Computed values

Compound, Space group, Case, Theory, Result, observed
PbTiBa2O6, "P4/mmm, no. 123", -, DFT (PBE), lattice constant a 5.888 Å; lattice constant c 4.209 Å; density 7.121 g/cm³; mean distance to the nearest neighbour 2.205 Å, -
InGa3Se4, P3m1, +1.2% uniaxial strain along [11-20], PBE+D3(BJ), lattice constant a 3.835 Å; lattice constant c 16.02 Å; density 5.167 g/cm³; mean distance to the nearest neighbour 2.513 Å; shortest distance from Ga to its first shell of neighbours 2.447 Å; longest distance from Ga to its first shell of neighbours 2.620 Å, -
Pt5Al3, Pbam, -1.2% biaxial strain in the (001) plane, DFT (PBEsol), lattice constant a 5.345 Å; lattice constant b 10.63 Å; lattice constant c 4.009 Å; density 15.40 g/cm³; mean distance to the nearest neighbour 2.559 Å; shortest distance from Pt to its first shell of neighbours 2.506 Å, "Pt5Al3 (Ge3Rh5 type, Pbam): a = 5.417, b = 10.704, c = 3.956 Å (powder XRD with LaB6 standard, on the paper's own axes); unstrained Pt5Al3 (Pbam): density 15.342 g/cm³ (X-ray)"
Cu3KO2, "R-3m, no. 166", -, DFT (PBEsol), lattice constant a 6.143 Å; lattice constant c 8.993 Å; density 4.437 g/cm³; mean distance to the nearest neighbour 1.949 Å, -
Ti3CN2, "P-3m1, no. 164", +0.5% biaxial strain in the (11-20) plane, DFT (PBE), lattice constant a 3.033 Å; lattice constant c 7.442 Å; density 5.162 g/cm³; mean distance to the nearest neighbour 2.129 Å; shortest distance from N to its first shell of neighbours 2.124 Å; longest distance from N to its first shell of neighbours 2.174 Å, -
cubic perovskite SnCsI3, -, -2.4% biaxial strain in the (111) plane, DFT (PBEsol), lattice constant a 6.123 Å; density 4.583 g/cm³; mean distance to the nearest neighbour 3.299 Å; shortest distance from Cs to its first shell of neighbours 4.250 Å; longest distance from Cs to its first shell of neighbours 4.408 Å; strain normal to the (111) plane 3.002 %, "unstrained SnCsI3 (α, cubic perovskite, Pm-3m): a = 6.219 Å (high-temperature phase, stable above 426 K)"
Co4GaGe3, Pmc21, -, DFT (PBE), lattice constant a 3.794 Å; lattice constant b 11.27 Å; lattice constant c 4.974 Å; density 8.169 g/cm³; mean distance to the nearest neighbour 2.393 Å; shortest distance from Ga to its first shell of neighbours 2.413 Å, -
Ti4HfC2N3, "R3m, no. 160", -, r2SCAN meta-GGA, lattice constant a 3.077 Å; lattice constant c 37.47 Å; density 7.070 g/cm³; mean distance to the nearest neighbour 2.154 Å; shortest distance from Ti to its first shell of neighbours 2.127 Å; longest distance from Ti to its first shell of neighbours 2.191 Å, -
AlInNSb, "P3m1, no. 156", +2% uniaxial strain along [0001], DFT (PBE), lattice constant a 3.919 Å; lattice constant c 6.741 Å; density 5.141 g/cm³; mean distance to the nearest neighbour 2.181 Å; shortest distance from N to its first shell of neighbours 1.880 Å; longest distance from N to its first shell of neighbours 1.880 Å, -
SnSiS2Se2, "C2, no. 5", +1.5% biaxial strain in the (001) plane, DFT (PBEsol), lattice constant a 8.281 Å; lattice constant b 9.590 Å; lattice constant c 5.692 Å; density 3.798 g/cm³; mean distance to the nearest neighbour 2.235 Å; shortest distance from Sn to its first shell of neighbours 2.448 Å, -
Ti4CN3, "Cmmm, no. 65", -0.5% biaxial strain in the (100) plane, DFT (PBE), lattice constant a 6.058 Å; lattice constant b 8.496 Å; lattice constant c 2.999 Å; density 5.282 g/cm³; mean distance to the nearest neighbour 2.118 Å; shortest distance from C to its first shell of neighbours 2.105 Å, -
CoPd2NiGe4, Pm, -1.5% biaxial strain in the (001) plane, DFT (PBE), lattice constant a 5.529 Å; lattice constant b 3.395 Å; lattice constant c 6.283 Å; density 8.742 g/cm³; mean distance to the nearest neighbour 2.400 Å; shortest distance from Pd to its first shell of neighbours 2.462 Å, -
MoK2Cl6, "Fm-3m, no. 225", -, DFT (PBEsol), lattice constant a 9.688 Å; density 2.826 g/cm³; mean distance to the nearest neighbour 2.600 Å; shortest distance from Mo to its first shell of neighbours 2.364 Å; longest distance from Mo to its first shell of neighbours 2.364 Å, a = 9.85 Å (K2PtCl6 type)
ZrHfCl8, "P2, no. 3", +3% biaxial strain in the (001) plane, PBE+D3(BJ), lattice constant a 6.379 Å; lattice constant b 7.616 Å; lattice constant c 6.294 Å; density 3.192 g/cm³; mean distance to the nearest neighbour 2.392 Å; shortest distance from Cl to its first shell of neighbours 2.312 Å, -
Ti8Si7Ge, P2/m, +2.4% uniaxial strain along [100], DFT (PBE), lattice constant a 4.344 Å; lattice constant b 7.282 Å; lattice constant c 7.596 Å; density 4.522 g/cm³; mean distance to the nearest neighbour 2.618 Å; shortest distance from Si to its first shell of neighbours 2.598 Å, -
Mn3Cu9Eu2As7, "Pm, no. 6", -, PBE+U, lattice constant a 9.930 Å; lattice constant b 4.021 Å; lattice constant c 9.933 Å; β of the conventional cell 120.0 °, -
Co4ErB4, "P42/nmc, no. 137", -, DFT (PBE), lattice constant a 4.991 Å; lattice constant c 6.947 Å, "a = 5.016, c = 6.989 Å (298 K)"
Zn2CdMgO4, "Amm2, no. 38", +2% uniaxial strain along [100], DFT (PBE), lattice constant a 3.422 Å; lattice constant b 7.923 Å; lattice constant c 8.300 Å; density 4.892 g/cm³; mean distance to the nearest neighbour 2.021 Å; shortest distance from Zn to its first shell of neighbours 1.997 Å, -
Ga3Rb, "I-4m2, no. 119", -, DFT (PBE), lattice constant a 6.432 Å; lattice constant c 15.24 Å; density 4.657 g/cm³; mean distance to the nearest neighbour 2.851 Å; shortest distance from Ga to its first shell of neighbours 2.501 Å; longest distance from Ga to its first shell of neighbours 2.854 Å, "a = 6.315, c = 15 Å (Ga3Rb type)"
monoclinic AlGaO3, "C2/m, no. 12", +1.5% biaxial strain in the (001) plane, DFT (PBEsol), lattice constant a 12.30 Å; lattice constant b 3.045 Å; lattice constant c 5.675 Å; density 4.654 g/cm³; mean distance to the nearest neighbour 1.815 Å; shortest distance from Ga to its first shell of neighbours 1.944 Å, -
wurtzite BeTe, -, +0.75% biaxial strain in the (0001) plane, DFT (PBE), lattice constant a 4.021 Å; lattice constant c 6.571 Å; density 4.932 g/cm³; mean distance to the nearest neighbour 2.463 Å; shortest distance from Te to its first shell of neighbours 2.463 Å; longest distance from Te to its first shell of neighbours 2.463 Å, "unstrained BeTe (zincblende, F-43m): density 5.09 g/cm³ (calculated (X-ray) density)"
Ag5CrO4, Pmn21, -, PBE+U, lattice constant a 9.162 Å; lattice constant b 5.885 Å; lattice constant c 5.766 Å, -
SnPbS3, "R3m, no. 160", +0.8% biaxial strain in the (0001) plane, rev-vdW-DF2, lattice constant a 3.858 Å; lattice constant c 28.54 Å; density 5.713 g/cm³; mean distance to the nearest neighbour 2.664 Å; shortest distance from Sn to its first shell of neighbours 2.630 Å; longest distance from Sn to its first shell of neighbours 2.683 Å, "unstrained SnPbS3 (orthorhombic, Pnma): density 6.01 g/cm³ (calculated from X-ray cell)"
GeHf2O6, "C222, no. 21", +2% biaxial strain in the (100) plane, DFT (PBE), lattice constant a 5.906 Å; lattice constant b 10.39 Å; lattice constant c 6.701 Å; density 4.243 g/cm³; mean distance to the nearest neighbour 1.857 Å; shortest distance from Ge to its first shell of neighbours 1.776 Å, -